{"formula": "V3CuN (vanadium copper nitride)", "sg": "Pm-3m, no. 221", "xc": "PBEsol+DMFT", "long-time d-shell moment in the paramagnet (maximum over sites) [Bohr magnetons]": 0.383, "largest equal-time local magnetic moment of any d shell [Bohr magnetons]": 1.913, "mass enhancement m*/m": 1.483}
{"formula": "SrMgO2 (strontium magnesium oxide)", "sg": "P4/nmm, no. 129", "xc": "vdW-DF3-opt1", "cell volume per atom [Å³/atom]": 13.6}
{"formula": "Sr4Ag2N (strontium silver nitride)", "sg": "I4/mmm, no. 139", "xc": "HSE06", "density of states within about 0.2 eV of the Fermi energy [states/eV per atom]": 0.395}
{"formula": "Sc-Ti-Au compound Sc3TiAu4", "sg": "P4/mmm, no. 123", "xc": "WC", "density of states within about 0.2 eV of the Fermi energy [states/eV per atom]": 0.862, "electron spin polarization in an energy window around E_F [%]": 10.61, "maximum spin magnetic moment on a single atom [Bohr magnetons]": 0.730}
{"formula": "ScHf2NbO8 (scandium hafnium niobium oxide)", "sg": "I-4, no. 82", "xc": "PBEsol", "lowest zone-center optical phonon frequency (negative if imaginary) [cm-1]": 89.82, "ε_∞ (isotropic average)": 5.520, "static refractive index n(0) averaged over directions": 2.349, "birefringence Δn (n_e − n_o)": -0.127}
{"formula": "B31 NiSi", "case": "ε_biax = +2% in the (100) plane", "xc": "GFN1-xTB (tight binding)", "remark": "doubtful: it relaxed to a cell whose proportions differ from the given one's by over 8%", "lowest zone-center optical phonon frequency (negative if imaginary) [cm-1]": 63.21}
{"formula": "RbN3 (rubidium nitride)", "sg": "P4/mmm, no. 123", "case": "in the unit cell of KN3", "xc": "PBEsol", "remark": "without LO-TO splitting", "top zone-centre optical mode [cm-1]": 2194, "experiment": "unstrained RbN3 (I4/mcm): highest zone-centre phonon = 2008 cm⁻¹ (infrared)"}
{"formula": "PdCl4 (palladium chloride)", "sg": "I41md, no. 109", "xc": "r2SCAN", "calculated bandgap [eV]": 0.00}
{"formula": "Cr-Ru-Pb compound CrRu2Pb", "sg": "R-3m, no. 166", "case": "in the unit cell of CrRu2Sn", "xc": "PBEsol", "net magnetization [μ_B/atom]": 0.00}
{"formula": "CaCl2", "sg": "P-3m1", "xc": "HSE06+BSE", "electron–hole binding energy of the lowest direct excitonic state [eV]": 1.082, "lowest optically allowed excitonic transition energy [eV]": 5.936, "BSE refractive index at 589 nm": 1.820, "experiment": "CaCl2 (phase not stated): refractive index = 1.52 (orthorhombic)"}
{"formula": "Y2ZrAg3", "sg": "P-3m1", "xc": "r2SCAN", "cell volume per atom [Å³/atom]": 22.5}
{"formula": "InAlO3 (indium aluminum oxide)", "sg": "R3m, no. 160", "xc": "r2SCAN", "lowest zone-center optical phonon frequency (negative if imaginary) [cm-1]": 188.6, "lattice thermal conductivity (κ_xx + κ_yy + κ_zz)/3 at 300 K [W/(m·K)]": 30.30, "in-plane (⊥ c) lattice thermal conductivity at 300 K [W/(m·K)]": 32.61, "c-axis component of the lattice thermal conductivity tensor at 300 K [W/(m·K)]": 25.68, "orientation-averaged phonon thermal conductivity at 300 K for isotopically pure material [W/(m·K)]": 30.36}
{"formula": "La3YIn2Se3S3", "sg": "Cm, no. 8", "xc": "PBEsol", "lowest zone-center optical phonon frequency (negative if imaginary) [cm-1]": 35.87}
{"formula": "CuPt-ordered InAlP2", "sg": "R3m, no. 160", "case": "+2% uniaxial deformation along [0001]", "xc": "r2SCAN", "strain averaged over the two transverse directions [%]": -0.415}
{"formula": "Ti-Ga compound TiGa", "sg": "Pnma, no. 62", "xc": "HSE06", "cell volume per atom [Å³/atom]": 15.6}
{"formula": "MAX-phase Zr2InN", "case": "+1.5% uniaxial deformation along [0001]", "xc": "BEEF-vdW", "density of states within about 0.2 eV of the Fermi energy [states/eV per atom]": 0.418, "strain energy [meV per atom]": 1.886, "axial stress under uniaxial loading (tensile positive) [GPa]": 2.466}